First-principles data

[PET-MAD-S 1.6 (machine-learned potential)] Li3Tl2KI3Br3 [Cm]: bulk modulus K = 20 GPa
[DFT-PBEsol] Pt2CoSi6 [Immm]: average DOS within approximately ±0.4 eV of the Fermi level = 0.177 states/eV per atom
[DFT (LDA)] ZrSn3Se7S [Cm]: energy relative to the composition-weighted average of ZrSn3Se8 and ZrSn3S8 in their P-3m1 forms = -3.396 meV/atom
[PET-OMAD-S (machine-learned potential)] MoZrN2 [P-6m2]: volume per atom = 10.8 Å³ per atom
[DFT-PBEsol] FeSc3Y3P2 [Amm2]: volume per atom = 20.2 Å³ per atom
[MS2] B3 AlP: computed E_gap = 1.99 eV; vs expt.: band gap 2.45 eV (zincblende, 298 K, indirect)
[PBE+D3(BJ)] Al2TeSe [R3m], ultrathin sheet, 1 layer: cleavage energy = 0.29 J/m^2
[DFT-PBEsol] GaAlSb2 [P3m1]: computed E_gap = 0.16 eV
[PBE+D3(BJ)] brucite H2MgO2 [P-3m1]: static dielectric constant ε_0 = 7.9; vs expt.: static permittivity 8.9 (brucite)
[DFT-PBE] InSb(110) surface, 13.9 Å film: specific surface energy = 0.38 J/m^2
[DFT-r2SCAN] W, substitutional Nb atom, 3.12% Nb: a = 3.172 Å, average bond length at the dopant site (8 nearest neighbors) = 2.762 Å, atomic volume change ΔΩ/Ω_0 = 0.305 %
[r2SCANh] ScCl3 [R-3], Se substituting for Cl, under +1.5% of biaxial strain in the (0001) plane, 1 in 24: computed E_gap (HOMO-LUMO) = 2.091 eV, total spin moment m_s of the cell = 1 μB, highest spin magnetic moment among all atomic sites = 0.570 μB
[LAK] ZrSnN2Cl2 [C2/m], sheet, 2 layers: electron affinity (EA) = 5.51 eV
[PBE0@PBE] α-quartz GeO2(0001) surface [P3_121], 5.7 Å film: computed direct band gap = 4.695 eV; vs expt.: bulk GeO2 (hexagonal, quartz type, P3121): band gap 6.6 eV
[DFT-PBE] Si3C [P-4m2], neutral vacant C site, 32-atom cell: average DOS within approximately ±0.4 eV of the Fermi level = 0.212 states/eV per atom
[PET-OMat-S (machine-learned potential)] CoCl2, neutral vacant Co site in a sheet, 36-atom cell, Cl-rich: formation enthalpy = -1.07 eV
[DFT-PBEsol] AlGaNAs(11-20) surface [P3m1], 7.0 Å film: average nearest-neighbor distance ⟨d_NN⟩ = 2.013 Å, distance between the top and bottom atomic planes of the slab = 6.692 Å, minimum interatomic distance = 1.834 Å
[DFT-PBE] CdO [F-43m]: G_H = 17.93 GPa, Hill-averaged Young's modulus = 50.53 GPa, second-order elastic constant C11 = 102.9 GPa, second-order elastic constant C12 = 87.07 GPa, second-order elastic constant C44 = 30.67 GPa, Hill-averaged Poisson ratio = 0.409
[DFT-PBEsol] CeSi [Pnma]: a = 8.106 Å, cell parameter along the b axis = 3.835 Å, unit cell dimension c = 5.730 Å, ρ = 6.272 g/cm³, average nearest-neighbor distance ⟨d_NN⟩ = 2.721 Å, minimum interatomic distance = 2.452 Å; vs expt.: a = 8.301, b = 3.966, c = 5.965 Å (295 K, neutron powder diffraction, on the paper's own axes), density 5.67 g/cm³ (X-ray density)
[DFT-PBEsol] HfTa2C3 [P-3m1], neutral Hf vacancy, 24-atom cell, from the pure elements: formation enthalpy = 6.57 eV
[DFT-PBEsol] fcc Th(110) surface, 8.8 Å film: work function Φ = 3.01 eV; vs expt.: Th (Fm-3m): work function 3.47 eV (photoelectric)
[DFT-PBEsol] Ge2Si5C [Pmm2], neutral vacant Si site (site 3 of 3), 32-atom cell: mean outward displacement of first-shell atoms from the defect site = -0.241 Å, greatest distance moved by any host atom = 0.498 Å
[DFT-PBEsol] Bi3SbTe3Se3, ultrathin sheet: average nearest-neighbor distance ⟨d_NN⟩ = 2.903 Å, thickness between the outermost atoms = 7.620 Å, a = 4.200 Å, cell parameter along the b axis = 7.246 Å, mean bond length at the Te site for 3-fold coordination = 3.052 Å, mean bond length at the Se site for 3-fold coordination = 2.917 Å
[r2SCAN+D4] chalcopyrite AgGaS2 [I-42d], (110) surface, 4.1 Å film: electron affinity (EA) = 3.64 eV
[DFT-PBE] Hg3O2Cl2 [P21/c], (001) surface, 9.6 Å film (remark: doubtful: the cells may differ in a second way, such as a distortion that only some of them made, so their differences needn't come from the stated change): specific surface energy = -0.03 J/m^2
[DFT-PBE] Ti2NBr [P-6m2]: a = 3.084 Å, unit cell dimension c = 6.681 Å, ρ = 5.724 g/cm³, average nearest-neighbor distance ⟨d_NN⟩ = 2.326 Å, minimum interatomic distance = 2.195 Å
[PBE+D3(BJ)] In5GaP6 [Pm], Ge substituting for In (site 1 of 5), 1 in 10: computed largest E_g near the Fermi energy = 0.490 eV, computed E_gap (HOMO-LUMO) = 0.000 eV
[DFT-PBE] ZrHfO4(100) surface [Pmmn], 3.6 Å film (remark: doubtful: it includes the strain energy of another functional's geometry): specific surface energy = 0.80 J/m^2
[DFT-PBE] Pt3HfSe8 [P2/m]: average DOS within approximately ±0.4 eV of the Fermi level = 0.207 states/eV per atom
[PET-OMat-S (machine-learned potential)] Ga3Pt2 [P-3m1], neutral vacant Ga site (6-fold site), 30-atom cell, Pt-rich: formation enthalpy = 0.09 eV
[DFT-PBE] low-temperature covellite (CuS), (001) surface, 5.5 Å film: average nearest-neighbor distance ⟨d_NN⟩ = 2.207 Å, distance between the top and bottom atomic planes of the slab = 3.081 Å, minimum interatomic distance = 2.207 Å
[MACE-MPA-0 (machine-learned potential)] Ba4Zr2HfTiO12 [I4mm]: volume per atom = 14.7 Å³ per atom